DFT results

[derived from a search for surface states (r²SCAN+rVV10)] GeMgP2 (I-42d) (remark: may differ on a face or cut of like energy): semi-local surface gap normalised to the bulk value, Eg,surf/Eg,bulk = 70 %
[r²SCAN] Bi2O4STh (P2/m), neutral bismuth vacancy defect (remark: unsure): net magnetic moment of the vacancy supercell relative to the pristine supercell = 0.00 Bohr magnetons
[r²SCAN] N2O4Si7 (P21): mean atomic volume = 14.5 Å³ per atom
[r²SCAN] ZrTaN2 (P63/mmc), (10-13) surface: work function = 2.95 eV
[r²SCAN] CaIr2Si2 (P4/nmm): magnetic moment per atom = 0.00 μB per atom
[a hybrid's calculation of manganese's light (HSE06 ΔSCF on r²SCAN+U's structure, scaled to measurement)] MgS (P63/mmc): photon energy of Mn(II) emission = 1.81 eV
[r²SCAN] FeLi4Nb3O12 (R3): bulk modulus B = 124 GPa
[r²SCAN+U] CoO4V (P2/c): energy to create one oxygen vacancy on a crystal facet = -0.20 eV
[r²SCAN] HoO14Ti4Y3 (C2/c): calculated density = 5.49 g cm⁻³, decomposition energy ΔEd (compound minus competing phases) = 10 meV atom⁻¹
[r²SCAN] BrCa2N (R-3m): mean atomic volume = 20.3 Å³ per atom
[a hybrid's calculation of manganese's light (HSE06 ΔSCF on r²SCAN+U's structure, scaled to measurement)] SrCaNCl (P21/m): photon energy of Mn(II) emission = 1.52 eV
[HSE] As3CuO12Sn2 (Cc): computed energy band gap = 1.53 eV
[r²SCAN] B2MnRh5Y2 (P4/mbm), elements: metals: lowest antisite pair formation energy = 1.09 eV
[r²SCAN] HgMo3Nb3 (P4/nmm): formation enthalpy = -0.02 eV/atom
[r²SCAN] ThAuH (Cmcm), (131) surface: work function = 3.40 eV
[r²SCAN] BInPd8 (P-31m), (0001) surface plane: surface energy γ = 1.33 J m-2
[r²SCAN] CoGaLa (C2/m), (001) surface plane: surface energy γ = 0.76 J m-2
[HSE] Mg5O30PdSn12 (Amm2): computed energy band gap = 2.05 eV
[r²SCAN] EuGe2-type Ge2Sr, (02-21) surface plane: work function = 3.56 eV
[r²SCANh] Chevrel-phase MgMo3Se4 (P-1): formation enthalpy = -0.83 eV/atom
[r²SCAN] As2O3 (Cc): calculated density = 3.86 g cm⁻³, decomposition energy ΔEd (compound minus competing phases) = -113 meV atom⁻¹, atomization energy per atom = 4.11 eV/atom [experimental value: As2O3 (arsenolite, Fd-3m): density 3.87 g/cm³ (298 K, X-ray density); As2O3 (phase not stated): cohesive energy 4.16 eV per atom (heats of formation)]
[r²SCAN] NiPd2Pt2 (P4/mmm): computed energy band gap = 0.00 eV
[r²SCAN] perovskite BiO3Sr: ε_elec from r2SCAN = 6.99
[r²SCAN] C2TaU (R-3m): magnetic moment per atom = 0.00 μB per atom
[HSE] Al2CMo3 (P4132): computed energy band gap = 0.00 eV [experimental value: band gap 0 eV (a metal, no gap)]
[r²SCAN] GaO12Ti3Tl9 (P21), (010) surface plane: surface energy γ = 0.17 J m-2
[r²SCAN] CsNb3O6 (P-62m): rigidity modulus = 38 GPa, Young's modulus = 98 GPa
[HSE] Be2MgSe4Zn (I-4): computed energy band gap = 3.60 eV
[r²SCAN] FeLi15NO7 (Cm): formation enthalpy = -1.61 eV/atom
[r²SCAN] BaCu2O4 (P2/m): calculated density = 4.96 g cm⁻³, decomposition energy ΔEd (compound minus competing phases) = 34 meV atom⁻¹, atomization energy per atom = 4.44 eV/atom
[r²SCAN] Al2C2OSr2 (R-3m): mean atomic volume = 15.0 Å³ per atom
[r²SCAN] alpha-quartz GeO2 (P3121): formation enthalpy = -1.74 eV/atom [experimental value: formation enthalpy -540.1 kJ/mol (quartz form, 298 K)]